Y4O4Br3Cl [I4mm]
functional: GGA-PBE
volume: 22 Å³ per atom

CrSe [P63/mmc]
functional: PET-OMat-S (machine-learned potential)
remark: not the ground state
volume: 20 Å³ per atom
observed: volume = 17.97 Å³/atom (diffraction)